Computed values

Nb2SiTe4 (P21/c, monoclinic) | PBE | cell volume per atom: 29 Å³ per atom
Na2Ni2O4I (Cm) | r2SCAN | calculated density: 4.33 g cm⁻³ | energy relative to the most stable decomposition products: 32 meV per atom | cohesive energy of the solid: 3.95 eV atom⁻¹
Th2Os2In (P4/mbm, tetragonal) | r2SCAN | cell volume per atom: 23 Å³ per atom
RbRa2Nb3O10 (P4/mmm, tetragonal) | HSE06 | formation energy from the elements: -2.8 eV atom⁻¹
Fe(TeO3)F (P21/c, monoclinic) | r2SCAN+rVV10 | calculated density: 5.29 g cm⁻³ | energy relative to the most stable decomposition products: -24 meV per atom | cohesive energy of the solid: 4.47 eV atom⁻¹
Y5P4 (I4/m, tetragonal) | r2SCAN | calculated density: 4.22 g cm⁻³ | cohesive energy of the solid: 5.45 eV atom⁻¹ | electronic density of states at the Fermi level N(EF): 0.254 per eV per atom
ZrAs2O6 (R-3, rhombohedral) | r2SCAN | calculated density: 3.73 g cm⁻³ | cohesive energy of the solid: 5.18 eV atom⁻¹
Cs10Cu9Cl20 (P-1) | r2SCAN (remark: the magnetic order is undecided) | magnetic moment per atom: 0.0 μ_B/atom
stannite Cu2MnSnS4 (I-42m) | PBE | highest magnetic moment on any atom: 3.94 μB | saturation magnetisation μ_0M_s: 0.00 T | Fermi-level spin polarization magnitude: 0.0 % | energetic preference for ferromagnetism over the lowest-lying alternative ordering: -10 meV per magnetic atom [lab value: ordered moment 4.28 μB (single crystal, for Mn, 2 K, single-crystal neutron diffraction), saturation moment per atom 0.5875 μB (in a saturating field, 1.4 K, vibrating-sample magnetometry)]
CuTaSe2 (P63mc, hexagonal) | r2SCAN | calculated density: 8.97 g cm⁻³ | energy relative to the most stable decomposition products: 105 meV per atom | cohesive energy of the solid: 4.81 eV atom⁻¹
KCaCo2N2 (P-4m2) | r2SCAN | formation energy from the elements: -0.3 eV atom⁻¹
Nb3Co10Al8Ge3 (P-4m2) | r2SCAN | calculated density: 6.81 g cm⁻³ | cohesive energy of the solid: 4.91 eV atom⁻¹ | electronic density of states at the Fermi level N(EF): 0.246 per eV per atom
K2BaSrAs2 (P-6m2) | r2SCAN+rVV10 | calculated minimum vertical gap between the valence and conduction bands: 1.05 eV
Sr3Mg4Zn2N6 (P-3m1) | r2SCAN | magnetic moment per atom: 0.0 μ_B/atom
corundum-type Rh2O3 | HSE06 | calculated band gap: 2.5 eV [lab value: optical gap 1.22 eV (Rh2O3-I, corundum, indirect, weak transition near 830 nm, reflectance)]
Rb2Te3 (Cmc21) | r2SCAN | cell volume per atom: 42 Å³ per atom [lab value: Rb2Te3 (Pnma): volume 40.83 Å³/atom (diffraction)]
Mn3Ni3SbAs2 (P-62m, hexagonal) | r2SCAN | cell volume per atom: 15 Å³ per atom
K2AgBi (Cmcm) | DD-r2SCANH with spin-orbit coupling | offset of the lowest direct gap above the band gap computed with DD-r²SCANH: 0.17 eV
Mn4PtAu (P4/mmm, tetragonal) | r2SCAN | calculated density: 11.12 g cm⁻³ | energy relative to the most stable decomposition products: 19 meV per atom | cohesive energy of the solid: 4.11 eV atom⁻¹ | electronic density of states at the Fermi level N(EF): 0.57 per eV per atom
CoTeO4 (P-421m, tetragonal) | r2SCAN+rVV10 | calculated density: 6.33 g cm⁻³ | cohesive energy of the solid: 4.33 eV atom⁻¹ | electronic density of states at the Fermi level N(EF): 0.156 per eV per atom
ZrTi2 (P6/mmm, hexagonal) | r2SCAN | incompressibility: 103 GPa
LiMnVCl6 (P312, trigonal), double counting: following, kelvin: 1200 | PBEsol+DMFT at 1200 K | relative DMFT spectral weight of the magnetic ions at the poorer gap edge (taken as 0 for no gap or a gap set by a wide band): 73 %
LuAg2In (Fm-3m, cubic) | r2SCAN | incompressibility: 92 GPa
Cu2GeTe3 (Cc, monoclinic) | HSE06 | calculated minimum vertical gap between the valence and conduction bands: 0.43 eV | calculated density: 5.95 g cm⁻³ | energy relative to the most stable decomposition products: -8 meV per atom [lab value: Cu2GeTe3 (phase not stated): density 5.92 g/cm³]